Simulation summary

According to GGA-PBE, TiSeN2S (I-4m2) (on the lattice of HfSeN2S) has a theoretical E_gap of 0.00 eV.
According to HSE06@PBE, AlGa2N3 (P3m1) has a theoretical E_gap of 3.76 eV. In the lab, AlGa2N3 (alloy, P63mc) shows a band gap of 4.09 eV (film, photoluminescence peak).
At the PBE+D3(BJ) level, Sn5CdO6 (P4mm) (on the lattice of MgSn5O6) shows a density of states N(E) averaged over approximately EF ± 0.4 eV of 0.149 states/eV per atom.
According to LDA, magnesium metasilicate (Pbcn) (-1.2% biaxial strain in the (001) plane) has a V/N of 10.3 Å³ per atom. Experiment gives unstrained MgSiO3 (Pbcn) a volume of 10.75 Å³/atom (diffraction).
According to PET-MAD-S 1.6 (machine-learned potential), ordered Ge0.5Si0.5O2 (C2) (+0.75% uniaxial strain along [100]) has a V/N of 15.4 Å³ per atom.
According to PBE0@PBE, cubic LaAlO3 (Pm-3m) (+1.5% uniaxial strain along [110]) has a theoretical Eg (direct) of 5.864 eV. Experiment gives unstrained LaAlO3 (perovskite, R-3c) a band gap of 5.6 eV.
According to GGA-PBEsol, a two-dimensional structure of ZrSeTe (-1.6% uniaxial strain in its plane, at right angles to a shortest lattice vector) has an average nearest-neighbour interatomic distance of 2.727 Å, a thickness t measured between outermost atomic centres of 3.417 Å, a minimum first-shell coordination distance d_min of Te of 2.886 Å, a longest Te–neighbour distance in the first coordination sphere of 2.901 Å and a resulting in-plane strain in the transverse direction of 0.288 %.
At the GGA-PBE level, Al2NP (P-4m2) shows a wavenumber of the lowest-lying optical phonon at the Brillouin zone centre (negative if imaginary) of 117.0 cm⁻¹, a mean clamped-ion dielectric constant of 7.497 and a polarization-averaged long-wavelength refractive index of 2.738.
At the GGA-PBEsol level, Na3AsSe4 (I-43m) shows a hole conductivity effective mass (directional harmonic mean) of 0.726 mₑ, a Hill-averaged shear modulus GH of 7.12 GPa, a Hill Young's modulus EH of 19.35 GPa, a second-order elastic constant C11 of 38.54 GPa and a second-order elastic constant C12 of 15.20 GPa.
According to PBE+D3(BJ), SnSiO4 (C2) (+2.4% biaxial strain in the (010) plane) has an electron band mass of 0.64 mₑ.
At the GGA-PBE level, 6H-zinc monosulfide (-1.5% biaxial strain in the (0001) plane) shows a length of lattice vector a of 3.788 Å, a lattice constant c of 19.04 Å, a mass per unit volume of 4.104 g/cm3, an average nearest-neighbour interatomic distance of 2.336 Å, a minimum first-shell coordination distance d_min of Zn of 2.336 Å and a longest Zn–neighbour distance in the first coordination sphere of 2.354 Å. When unstrained ZnS (6H, P63mc) is measured, a = 3.82, c = 18.72 Å and the density is 4.099 g/cm³.
At the rigid-ion Morse (force field) level, SnTiBa2O6 (P4/mmm) (-1.6% biaxial strain in the (100) plane) shows a V/N of 13.2 Å³ per atom.
At the GGA-PBE level, GaAlP2 (R3m) shows a wavenumber of the lowest-lying optical phonon at the Brillouin zone centre (negative if imaginary) of 93.96 cm⁻¹.
According to AM05, ordered Ta0.5Nb0.5C (P-6m2) (+2.25% biaxial strain in the (10-10) plane) has a Fermi-level density of states of 0.832 states/eV per atom and a ⟨vF⟩ of 3.613 10⁵ m/s.
According to GLLB-SC, a two-dimensional structure of ordered GaTe0.5Se0.25S0.25 has a theoretical Eg (direct) of 2.562 eV.
At the GGA-PBEsol level, Pt2Ge3 (P-3m1) (on the lattice of Ni2Ge3) shows a theoretical E_gap of 0.00 eV.
According to MS2, Ti2S (P-3m1) (remark: doubtful: it includes the strain energy of another functional's geometry) has a formation energy from the elements of -0.98 eV per atom.
According to GGA-PBE, layered lithium cobalt dioxide (R-3m) (remark: doubtful) has a mean clamped-ion dielectric constant of 8.434.
According to r²SCAN, Pb2ZrTiO6 (P4/mmm) (at 3 GPa) has a theoretical E_gap of 2.02 eV.
According to Stillinger-Weber (force field), CdZnS2 (P3m1) (+2.4% biaxial strain in the (0001) plane) has a V/N of 22.8 Å³ per atom.
At the GW (G₀W₀@PBE) level, ordered Ga0.75Al0.25P (Amm2) (+0.75% biaxial strain in the (001) plane) shows a theoretical Eg (direct) of 2.053 eV.
At the r²SCAN level, TiFeCsF6 (Imma) shows a max. atomic spin moment ms of 3.710 Bohr magnetons.
At the PET-OMAD-S (machine-learned potential) level, TaSi3C4 (P3m1) shows a second-order elastic constant C44 of 80.38 GPa, a ν_VRH of 0.255, a longitudinal sound speed in the polycrystalline material of 8.046 km s⁻¹, a transverse sound velocity vt of the polycrystalline aggregate of 4.615 km s⁻¹ and a θD from the mean sound velocity of 680.9 K.
According to r2SCAN+rVV10, hafnium trisulphide (P2_1/m) (+1.5% biaxial strain in the (001) plane) (remark: doubtful) has a hole conductivity effective mass (directional harmonic mean) of 0.884 mₑ.
According to GGA-PBE, AlB2-type yttrium diboride (+1% biaxial strain in the (0001) plane) has a (0001) out-of-plane strain of -0.426 %.
According to BLYP, RuGe2 (Cmce) (+2% biaxial strain in the (001) plane, other dimensions held) has a density of states N(E) averaged over approximately EF ± 0.4 eV of 0.732 states/eV per atom, a ΔE vs. the undeformed cell of 10.17 meV per atom and a mean biaxial stress (tension positive) of 4.261 GPa.
At the r2SCANh level, ordered ZnSe0.5Te0.5 (P3m1) shows a theoretical Eg (direct) of 1.496 eV. Measurements on ZnSe0.5Te0.5 (alloy, F-43m) find a band gap of 2.12 eV.
According to GGA-PBEsol, FeMn (P4/nmm) (+0.75% biaxial strain in the (001) plane) has a (001) out-of-plane strain of -0.994 %.
According to rVV10, In2NBr (P-6m2) has a formation energy from the elements of -0.09 eV per atom.
According to HSE06@PBE, ordered Cd0.25Zn0.75O (Cm) has a theoretical E_gap of 1.96 eV. In experiments on Cd0.25Zn0.75O (alloy, P63mc), the band gap is 2.46 eV (film, near-band-edge luminescence).
At the GGA-PBE level, GeTi2O6 (C2) shows a mass per unit volume of 2.699 g/cm3, an average nearest-neighbour interatomic distance of 1.784 Å, a length of lattice vector a of 9.476 Å, a lattice parameter b of 5.651 Å, a lattice constant c of 6.076 Å and a β (conventional cell) of 91.58 degrees.
According to r²SCAN, Hf2YKO6 (Amm2) has a length of lattice vector a of 8.183 Å, a lattice parameter b of 5.706 Å, a lattice constant c of 5.841 Å, a mass per unit volume of 7.074 g/cm3 and an average nearest-neighbour interatomic distance of 2.131 Å.